DFT results

Crystal, Symmetry, Case, Theory, Remark, Result, experiment
1T-VTe2, P-3m1, "sheet, 4 layers", LDA, -, average DOS within approximately ±0.2 eV of the Fermi level 0.803 states/eV per atom; DOS spin polarization near E_F -0.78 %; largest atomic spin magnetic moment 0.607 μ_B, -
trigonal SnSi5, #156, "(11-20) slab, 4.0 Å slab, dangling bonds saturated with H", GGA-PBEsol, -, calculated direct band gap 1.985 eV, -
monoclinic Al7P3As4, #5, -, vdW-DF-cx, -, calculated band-gap energy 1.49 eV, -
rhombohedral InGaN2, #166, "(10-10) slab, 3.7 Å thick film", SevenNet-0 (machine-learned potential), -, γ_surf 1.28 J m⁻², -
LiI, Fm-3m, "(110) surface, 6.4 Å film", r²SCAN, -, IP 5.79 eV, LiI (Fm-3m): ionisation energy 7.3 eV (photoemission threshold)
Ga3Al3As5Sb, P3m1, "Se substituting for As (site 3 of 5), 1 in 15", GGA-PBEsol, doubtful: it includes the strain energy of another functional's geometry, substitutional energy 0.16 eV, -
rhombohedral CaGa2Sb2, #166, -, GGA-PBE, -, V/N 28.8 Å³ per atom, -
tetragonal Mg3H2Cl4, #139, "(100) slab, 10.9 Å thick film", GGA-PBEsol, -, EA 3.27 eV, -
MgLiP, P-62m, "(10-10) surface, 11.3 Å film", GGA-PBEsol, -, EA 3.28 eV, -
rhombohedral BaCu2Bi2O8, #148, -, GGA-PBE, doubtful: it includes the strain energy of another functional's geometry, E_form -0.87 eV atom⁻¹, -
rhombohedral ScInGa2O6, #146, -, GGA-PBEsol, -, total (electronic + ionic) dielectric constant 16.2, -
trigonal strontium cerate (SrCeO3), #156, -, SevenNet-0 (machine-learned potential), -, E_form -3.15 eV atom⁻¹, "SrCeO3 (Pnma): formation enthalpy -1687 kJ/mol (298.15 K, solution calorimetry in HCl + KI)"
orthorhombic LiZrNbCu, #25, -, MACE-MPA-0 (machine-learned potential), -, V/N 16.7 Å³ per atom, -
hexagonal Si2GeSn, #187, "Sb(Sn) defect, 1 out of 8", LDA, -, average DOS within approximately ±0.4 eV of the Fermi level 0.159 states/eV per atom, -
GeSiO4, Pmn21, -, LAK, -, calculated band-gap energy 3.87 eV, -
monoclinic TiSnSe4, #10, -, optB88-vdW, -, average DOS within approximately ±0.2 eV of the Fermi level 0.333 states/eV per atom, -